Computed values

At the DFT (LDA) level, tetragonal Mg2STe (I-42d) shows a theoretical energy gap of 2.31 eV.

According to r2SCAN-L, Li incorporated on the Cd sublattice in tetragonal Mg2CdZn2O5 (I-4m2) (1 out of 5) (remark: doubtful: it includes the strain energy of another functional's geometry) has a substitution energy E_sub of 0.15 eV.

At the DFT (PBEsol) level, a (010) slab of orthorhombic MnCr2WO8 (Cmmm) (9.6 Å thin film) (remark: not the ground state) shows a specific surface energy of 0.59 J/m2.

At the hybrid DFT (HSE06) level, a (100) slab of tetragonal ScZr2Ni2 (P4/mbm) (14.5 Å thin film) shows a theoretical energy gap of 0.00 eV.

According to hybrid DFT (HSE06), trigonal Gd2Pd6In (P-3m1) has an average DOS within approximately ±0.4 eV of the Fermi level of 0.276 states/eV per atom, a spin polarisation near the Fermi level of 4.47 % and a largest local magnetic moment (spin contribution) of 7.098 μ_B.

According to HISS, a (100) film of HfPtPd2 (thickness ≈ 10 Å, indexed as {110} in the underlying tetragonal cell, Cu substituted for the outermost Pd) has a theoretical energy gap of 0.00 eV.

According to DFT (r2SCAN), cubic PtCuAl (F-43m) has a heat of formation of -0.47 eV per atom.

According to HISS+SOC, a (001) slab of monoclinic CsAgTeS3 (P21/c) (8.2 Å thin film) has an E_vac − E_VBM of 5.94 eV.

At the DFT (PBEsol) level, the (010) surface of Ba2Ir2BGe2 (C2/m) (8.6 Å film) shows an average DOS within approximately ±0.2 eV of the Fermi level of 0.494 states/eV per atom.

According to rMS-RPBEl, a neutral Ta antisite on the Mo site (next to 1 Mo and 7 Ta) in rhombohedral Ta4Mo3 (R-3m) (28-atom host supercell) has an average DOS within approximately ±0.4 eV of the Fermi level of 0.822 states/eV per atom.

At the DFT (r2SCAN) level, a neutral Ga-on-P antisite in In2GaPSb2 (P3m1) (24-atom cell) (remark: doubtful: the moment doesn't fit the electron count, so bands are partly filled on this k-mesh) shows a net μ_spin per cell of 0.555 μ_B and a largest local magnetic moment (spin contribution) of 0.068 μ_B.

At the DD-RSH-CAM level, Fe incorporated on the Sn sublattice in orthorhombic strontium stannate (SrSnO3) (Imma) (1 out of 6) shows a net μ_spin per cell of 4 μ_B.

According to r2SCAN+SOC, the (100) surface of PdAu4Ag3 (I4/mmm) (8.1 Å film) has an average DOS within approximately ±0.2 eV of the Fermi level of 0.291 states/eV per atom.

At the DFT (PBEsol) level, orthorhombic Hg3SSe2 (Cmc21) shows a heat of formation of -0.19 eV per atom.

According to r2SCAN+rVV10, a sheet of monoclinic MnCo2Se6 (C2/m) (1L nanosheet) has an average DOS within approximately ±0.2 eV of the Fermi level of 0.381 states/eV per atom, a spin polarisation near the Fermi level of 11.84 % and a largest local magnetic moment (spin contribution) of 3.105 μ_B.

According to hybrid DFT (HSE06), Mo incorporated on the Si sublattice in monoclinic Cu2SiS3 (Cc) (1 out of 6) has a theoretical largest energy gap near the Fermi level of 1.525 eV, a theoretical energy gap between occupied and unoccupied states of 1.525 eV, a net μ_spin per cell of 2 μ_B and a largest local magnetic moment (spin contribution) of 1.283 μ_B. Measurements on undoped Cu2SiS3 (Cc) find a band gap of 2.56 eV (powder).